Computed values

At the DFT-HSE06 level, nitrogen substituting for oxygen in amorphous indium gallium oxide with In:Ga = 1:5 (O site, d(Ga–O) = 1.80, 1.85, 1.95 Å in the defect-free cell) (remark: a learned potential made the glass; not checked against measurements, and a related check on crystals missed; a single hole may be bound too weakly; one site in one model) shows an effective correlation energy U of 1.09 eV.
At the LAK on r²SCAN geometries level, a Ga atom (neighbours O at 1.81, 1.86, 1.89 and 1.90 Å; nearest metal Ga at 2.74 Å; 3.11 Å from the defect) at an O vacancy (charge +1; the missing O was bonded to 3 Ga; nearest metals Ga at 1.7 Å, Ga at 1.8 Å, Ga at 2.1 Å, Ga at 3.1 Å and Ga at 3.1 Å) in amorphous Ga2O3 (a-Ga2O3) (remark: not checked against measurements; a learned potential made the glass; the isotropic part lacks core polarization; this form is never the stable one in HSE06) shows an isotropic ⁶⁹Ga hyperfine coupling of 125 MHz, a principal ⁶⁹Ga hyperfine value (smallest in size) of 121 MHz, a principal ⁶⁹Ga hyperfine value (middle in size) of 121 MHz and a principal ⁶⁹Ga hyperfine value (largest in size) of 133 MHz.
According to ωB97M-V//ωB97X-D3(BJ), gaseous TaOI2 (name: diiodooxotantalum) has a change in the cation's energy on relaxing from the neutral's geometry of -0.33 eV.
According to transition-state theory on HSE06-D3(BJ)//r²SCAN+rVV10, the reaction F* + HfCl4 → Cl* + HfFCl3 on fluorine-functionalized amorphous Al2O3 at a coverage of 7.2 F/nm² (supercell area 1.11 nm², p_gas = 10 Pa) (remark: r2SCAN+rVV10 missed its lab check on sticking probabilities; a higher saddle may lie on the way; a lower path may exist; one patch of a glass that a learned potential made; other bonds change too; the saddle may be that of another motion; the slab has a lower form; with estimated vibrations) has a log10 of the reverse rate constant in s⁻¹ (250 °C) of 4.6 and a log10 of the reaction probability per collision (250 °C) of -0.1.
At the ωB97M-V//ωB97X-D3(BJ) level, the gas-phase dissociative ionization e⁻ + TeCl → Te⁺ + Cl + 2 e⁻ (remark: not checked against measurements) shows a thermochemical threshold energy at 0 K of 11.65 eV.
According to DFT (LDA), polar orthorhombic (Pca21) Hf0.5Zr0.5O2 with Cr on 18.8% of the cation sites and compensating vacancies on 4.69% of the O sites (no applied stress, random alloy modelled by one Hf13Zr13Cr6O61 SQS, single-domain, axis convention: 1 the longest axis, 3 parallel to P on the fluorite-referenced branch) (remark: not checked against measurements) has a piezoelectric constant e33 of -1.63 C/m², a piezoelectric constant e31 of -0.28 C/m², a piezoelectric constant e32 of -0.79 C/m², a piezoelectric constant e15 of -0.13 C/m² and a piezoelectric constant e24 of 0.58 C/m².
At the LAK on r²SCAN geometries level, a Ga atom (bonded to 4 O at 1.81 to 1.87 Å) in amorphous phase of In-Ga-Zn-O with 1:3:2 cation stoichiometry (melt-quench model no. 2, without defects) (remark: such values missed their lab check; a learned potential made the glass) shows a quadrupole coupling C_Q of ⁷¹Ga of 14.3 MHz.
According to DFT-r2SCAN, a Zn atom (bonded to 4 O; 3.66 Å from the defect) at an O vacancy holding two H (charge 0; as two H on metals; the missing O was bonded to 4 In and 1 Zn; nearest metals Zn at 1.7 Å, In at 2.4 Å, In at 2.6 Å, In at 2.7 Å and In at 2.7 Å) in amorphous In-Zn oxide (In:Zn = 5:1) (remark: such values missed their lab check; a learned potential made the glass) has a quadrupole coupling C_Q of ⁶⁷Zn of 19.1 MHz and a field-gradient asymmetry η of 0.59.
At the optB88-vdW//r²SCAN+rVV10 level, the reaction MoCl5 → MoCl4* + Cl* at a full inhibitor layer of acetylacetone (enol) (bound by Hacac + OH* → C5H7O2* + H2O; 3.1 per nm²), less one molecule per cell, on amorphous Ta2O5 with 4.7×10¹⁴ OH/cm² (1.27 nm² supercell) (remark: not checked against measurements; from a constrained structure, not a true saddle; one patch of a glass that a learned potential made; the reference layer relaxed to a lower form; the slab has a lower form) shows a transition-state energy (relative to the separated reactants) of -0.96 eV and an activation barrier (from the adsorbed state) of 0.59 eV.
At the r²SCAN+rVV10//rev-vdW-DF2 level, NH3 adsorbed on Mo(110) precovered with 7.1 NH per nm² (1.12 nm² cell) (remark: the same calculation in rev-vdW-DF2 missed its lab check on clean surfaces; the layer rearranges into a lower form than its reference; the search may have missed a lower arrangement of the layer) shows an adsorption energy (negative if bound) of -0.79 eV and a change in adsorption energy from the clean surface (positive if weaker) of 0.42 eV.
At the ωB97M-V//ωB97X-D3(BJ) level, gaseous InCl2(dmp) (name: dichloro(3-dimethylaminopropyl)indium) shows a In 5s share of the extra electron's orbital in the relaxed anion of 32 %, a In 5p share of the extra electron's orbital in the relaxed anion of 30 %, a Cl 3p share of the extra electron's orbital in the relaxed anion of 15 %, a C 2p share of the extra electron's orbital in the relaxed anion of 10 %, a share of the extra electron's orbital in the relaxed anion that lies outside the free atoms' occupied shells of 7 % and a root-mean-square radius of the extra electron's orbital in the relaxed anion of 2.2 Å.
At the ωB97M-V/SMD//B3LYP-D4 level, the aqueous cleavage of the Ge-Ge bond of GeH2(GeH3)-GeH3 (a cluster model of germanium) by water (helped by HF) (3 further explicit waters, etchant at 1 mol/L, direct path with no adduct) (remark: this method missed its lab check) shows a Gibbs energy of the reactant complex relative to the separated reactants (25 °C) of 27.2 kJ/mol, a Gibbs energy of the transition state relative to the separated reactants (Ge-O forms, Ge-Ge breaks and H transfer, 25 °C) of 164.9 kJ/mol and a Gibbs energy of the product complex relative to the separated reactants (25 °C) of 39.7 kJ/mol.
At the r²SCAN+rVV10 level, single Sc atom on free-standing graphene with a C monovacancy whose 3 edge atoms are substituted by N (at the energy maximum along the penetration reaction coordinate) (remark: an electronic state is unsure; the saddle is unconfirmed) shows a distance from the sheet's mid-plane of 1.27 Å, a Bader charge of Sc of 1.79 e, a Hirshfeld moment of Sc of 0.00 μB, a net spin moment of 0 μB, a shortest Sc-N distance of 1.87 Å and a shortest Sc-C distance of 2.53 Å.
At the transition-state theory on HSE06-D3(BJ)//r²SCAN+rVV10 level, the reaction [C4H9O3P]H* + RuO4 → [C4H9O3P]ORuO2(OH)* at a full inhibitor layer of butylphosphonic acid (bound by BuPO3H2 + OH* → PC4H10O3* + H2O; 0.7 per nm²) on methylated a-SiO2 slab modeling SiOCH, bearing 2.8 Si-CH3 groups and 1.4 OH groups per nm² (supercell area 1.45 nm², p_gas = 10 Pa) (remark: not checked against measurements; one patch of a glass that a learned potential made; the slab may have a lower form; with estimated vibrations) shows a Arrhenius activation energy of the reaction from the adsorbed state (250 °C) of 0.91 eV, a log10 of the rate constant of the reaction from the adsorbed state in s⁻¹ (250 °C) of 3.6, a log10 of the reverse rate constant in s⁻¹ (250 °C) of -11.8 and a log10 of the reaction probability per collision (250 °C) of -8.3.
According to B3LYP-D4/C-PCM with no outer waters, the [Zr(C4H3O6)(OH)(H2O)3] species in an aqueous medium (pentagonal bipyramidal, singlet, ligand bound by 1 alcohol O and 2 carboxyl O, protonated at alcohol O; ligand, in any protonation state: L-tartrate) has a O-H bond length of the most positive H of 0.972 Å, a zero-point energy of 435.7 kJ/mol and a coordination number of Zr of 7.
According to DFT-HSE06, a C-for-N substitution next to an Al vacancy in AlN (aluminum nitride) (charge -1, spin 1/2, about Cs symmetry, nucleus: N with 3 Al at 1.80 to 1.83 Å, 3.44 Å from the atom with the most spin, mean of 2 alike) (remark: this charge is never the stable one) has a net p spin on the atom (in its PAW sphere) of 0.044 electrons.
At the PBE0-D3(BJ)//ωB97X-D3(BJ) level, the gas-phase dissociative ionization e⁻ + Ru(OMe)2 → Ru(OMe) + OCH3⁺ (rearranged) + 2 e⁻ (remark: not checked against measurements) shows a thermochemical threshold energy at 0 K of 10.74 eV.
At the HISS level, oxygen vacancy near the Al2O3/Al0.25Ga0.75N(0001) interface (1.1 Å from the N-face Al0.25Ga0.75N (000-1) interface (interface 2) into the amorphous Al2O3) (remark: one site in one model; shallow levels aren't counted; a nearby site is lower; a lower state of another sort isn't counted; the defect moves or rebonds away from this site; a lower structure may be missing) shows a stable charge with the Fermi level at the VBM of Al0.25Ga0.75N of 2 e and a stable charge with the Fermi level at the CBM of Al0.25Ga0.75N of -1 e.
According to rev-vdW-DF2, the TiSi2(131) surface step CH3C(ad) → CH2C(ad) + H(ad) (Strukturbericht C54, Si/Ti-terminated, cell edges a < b < c) has a C-H distance in the transition state (breaking bond) of 1.66 Å, a magnitude of the transition state's imaginary frequency (rigid slab) of 709 cm-1, a net Bader charge on the adsorbate in the transition state of -1.93 e and a zero-point correction to the forward barrier of -0.13 eV.
At the r²SCAN with HSE06 band edges level, a Si-for-O substitution in triclinic ordered Hf0.5Zr0.5O2 (No. 2) (at the 2i position of the ordered alloy, a site surrounded by 1 Hf, 2 Zr and 1 O atoms at 2.20 Å on average) (remark: an unsure finite-size correction; the host's gap may be too narrow) shows a transition level above valence band (+6/+4) of 2.48 eV, a transition level below conduction band (+6/+4) of 2.89 eV, a transition level above valence band (+4/+2) of 3.26 eV and a transition level below conduction band (+4/+2) of 2.11 eV.
According to ωB97M-V without VV10//ωB97X-D3(BJ), gaseous PH2(OMe) (name: methoxyphosphine) (remark: not checked against measurements) has a mean static electronic polarizability of 6.75 Å³.
Experimentally, IrMo (Pmma) has a = 4.429, b = 2.752, c = 4.804 Å (diffraction, on the paper's own axes). At the DFT-PBEsol level, B19 IrMo (lattice constants ordered as b < a < c) shows a lattice constant a of 4.412 Å, a lattice constant b of 2.747 Å and a lattice constant c of 4.794 Å.
According to r²SCAN-D4//PBE0-D3(BJ), the gas-phase reaction Ir(nacnac)3 → Ir(nacnac)2 + nacnac (nacnac: N,N'-dimethyl-2,4-pentanediiminato) (remark: not checked against measurements) has a bond dissociation enthalpy at 298 K of 324.6 kJ/mol.
At the transition-state theory on rev-vdW-DF2//r²SCAN+rVV10 level, MoCl5 adsorbed on a full inhibitor layer of butylphosphonic acid (bound by BuPO3H2 → PC4H10O3* + ½ H2; 5.6 per nm²), less one molecule per cell, on clean TiN(100) (1.78 nm² supercell) (remark: not checked against measurements; each molecule is taken to wait as the bound ion; the adsorbed precursor is ionized, so this holds only at about one per cell; with estimated vibrations) shows a Arrhenius activation energy of molecular desorption (400 °C) of 1.12 eV, a log10 of the rate constant of molecular desorption in s⁻¹ (250 °C) of 6.1, a log10 of the rate constant of molecular desorption in s⁻¹ (400 °C) of 8.5 and a log10 of the rate constant of molecular desorption in s⁻¹ (550 °C) of 10.0.
At the RPBE on r²SCAN+rVV10 geometries level, one Ta atom on free-standing monolayer h-BN with a single B vacancy (remark: the same calculation in r2SCAN+rVV10 missed its lab check) shows a binding energy (at its deepest site, against the free atom, positive if bound) of 10.98 eV, an energy relative to the free atom (at the transition state for passing through) of -9.51 eV, an energy relative to an adatom on the pristine sheet (at its deepest site) of -10.88 eV and an energy relative to an adatom on the pristine sheet (at the transition state for passing through) of -9.42 eV.
At the harmonic transition-state theory on r²SCAN+rVV10//rev-vdW-DF2 level, the reaction Rh(cod)* → Rh(cyclo[CH2CH2CHCHCH2CHCHCH])* + H* on Rh(111) (cod: 1,5-cyclooctadiene) (remark: the same calculation in rev-vdW-DF2 missed its lab check on barriers; the slab's lower magnetic state isn't used) shows a log10 of the forward rate constant in s⁻¹ (200 °C) of 4.1, a log10 of the forward rate constant in s⁻¹ (300 °C) of 5.5, a log10 of the forward rate constant in s⁻¹ (400 °C) of 6.6 and a log10 of the backward rate constant in s⁻¹ (300 °C, per site at unit coverages) of 5.4.
According to HSE06 on r²SCAN geometries, the 12 Ga atoms in amorphous Ga-Zn-O with Ga:Zn = 1:5 (melt-quench model no. 1, without defects) (remark: such values missed their lab check; a learned potential made the glass) has a mean size of the quadrupole coupling C_Q of ⁷¹Ga (over all) of 17.7 MHz and a mean size of the quadrupole coupling C_Q of ⁷¹Ga (over the 11 bonded to 4 O) of 18.5 MHz.
According to DFT-r2SCAN, monoclinic AlAu (No. 11) (remark: not checked against measurements) has a ballistic conductance per area (across the (111) plane) of 0.542 ×10¹⁵ S/m² and a ballistic conductance per area (mean over all planes) of 0.553 ×10¹⁵ S/m².
At the RPBE//rev-vdW-DF2 level, the reaction 179/14 Ni2Si(s) + Ni(dmap)2(g) → 6/7 Ni31Si12(s) + 1/2 Si3N4(s) + SiO2(s) + 4 C(s) + 6 CH4(g) (dmap: 1-dimethylamino-2-propoxide) (remark: this method missed its lab check, putting depositions too far uphill) shows an electronic reaction energy of -9.22 eV, a reaction free energy with each gas at 1 bar (200 °C) of -12.95 eV, a reaction free energy with each gas at 1 bar (300 °C) of -13.61 eV and a reaction free energy with each gas at 1 bar (400 °C) of -14.25 eV.
At the PBE0-D3(BJ)//ωB97X-D3(BJ) level, the gas-phase electron-impact dissociative ionization FeS2 + e⁻ → S⁺ + FeS + 2e⁻ (remark: not checked against measurements; a ground state's spin is unsure) shows a thermochemical threshold energy at 0 K of 13.27 eV.
According to BEEF-vdW on rescaled rev-vdW-DF2 geometries, W in place of one Al atom 2.8 Å below the Al-terminated RuAl(100) surface (remark: the same calculation in rev-vdW-DF2 missed its lab check on pure metals) has a substitution energy (W taken from solid W, Al returned to solid Al) of 0.68 eV and a segregation energy (from the like site 5.8 Å deep, negative if this site is favored) of 0.30 eV.
At the harmonic transition-state theory on r²SCAN+rVV10//rev-vdW-DF2 level, Ta(NH)Br2* → TaBr2* + NH* on the N-terminated ε-TaN(10-11) surface (remark: the same calculation in rev-vdW-DF2 missed its lab check on barriers; the saddle has no imaginary mode on a rigid slab) shows a log10 of the forward rate constant in s⁻¹ (200 °C) of 0.3, a log10 of the forward rate constant in s⁻¹ (300 °C) of 2.4, a log10 of the forward rate constant in s⁻¹ (400 °C) of 3.8 and a log10 of the backward rate constant in s⁻¹ (300 °C, per site at unit coverages) of 7.5.